Simulation summary

Compound & Symmetry & System & measured & Theory & Calculated electronic band gap [eV] \\
\hline
tetragonal HgGeTe5 & I-4 & - & - & HSE06 & 0.86 \\
monoclinic KBr2Cl & C2/m & - & - & HSE06 & 2.90 \\
perovskite LaWN3 & - & - & band gap 1.2 eV (powder) & HSE06 & 2.03 \\
SrGeSeS & Pmc21 & - & - & HSE06 & 1.19 \\
RbNa3HF3 & Pm-3m & start: r²SCAN & - & GW (G₀W₀@r²SCAN) & 8.41 \\
rhombohedral La2(CN2)3 & R-3c & - & - & HSE06 & 4.95 \\
orthorhombic Rb3Au7 & Cmmm & - & - & r²SCAN+rVV10 & 0.00 \\
orthorhombic GaSeI & Pmn21 & - & - & HSE06+D3 & 2.03 \\
K5Li4Au & P-3m1 & - & - & r2SCAN & 0.00 \\
NaScS2 & I41/amd & - & - & HSE06 & 2.50 \\
Sr3B2N4 & Pm-3m & - & - & HSE06 & 3.03 \\
monoclinic Na2ZrCl6 & - & - & - & HSE06 & 4.90 \\
orthorhombic CaCo2B2 & Fddd & - & - & r2SCAN & 0.00 \\
Hg2Zn2(SO4)3 & C2/c & - & - & HSE06 & 4.50 \\
tetragonal In2Te & P4/nmm & - & - & PBEsol & 0.00 \\
monoclinic Zr2SnO5 & P21/c & - & - & HSE06 & 3.20 \\
hexagonal CaThAu2Sb2 & P-6m2 & - & - & r2SCAN & 0.00 \\
orthorhombic Ca2Pd3Ge4 & Cmce & - & - & r2SCAN & 0.00 \\
hexagonal Li2Ba3CuAs3 & P-6m2 & - & - & HSE06 & 1.14 \\
monoclinic Hg3ZrSe2Br6 & C2/c & - & - & HSE06 & 3.10 \\
rhombohedral Li3LuF6 & R3 & - & - & HSE06 & 9.82 \\
tetragonal CaMgSi2N4 & I-4 & - & - & r2SCAN & 4.33 \\
half-Heusler ScPtSb & - & - & - & DD-r²SCANH with spin-orbit coupling & 0.83 \\
rhombohedral perovskite LaAlO3 & - & - & band gap 5.6 eV (perovskite) & HSE06 & 5.31 \\
monoclinic Hg3GeF6 & P2/m & - & - & HSE06 & 1.30 \\
tetragonal KAgZnAs4 & I-4m2 & - & - & r²SCAN+rVV10 & 0.00 \\
CuSH & R3m & - & - & HSE06 & 2.12 \\
tetragonal ThNI & P4/nmm & - & - & DD-r²SCANH with spin-orbit coupling & 3.97 \\
monoclinic Zn2Sb3Br & C2/c & - & - & HSE06 & 1.68 \\
cubic ZnRh2O4 & Fd-3m & - & band gap 2.1 eV (normal spinel, approximate; ligand-field gap) & GW (G₀W₀@r²SCAN) & 2.34 \\
Rb4MgMoN4 & I222 & - & - & HSE06 & 2.84 \\
Tl2Pb2Te3 & R-3m & - & - & optB86b-vdW & 0.60 \\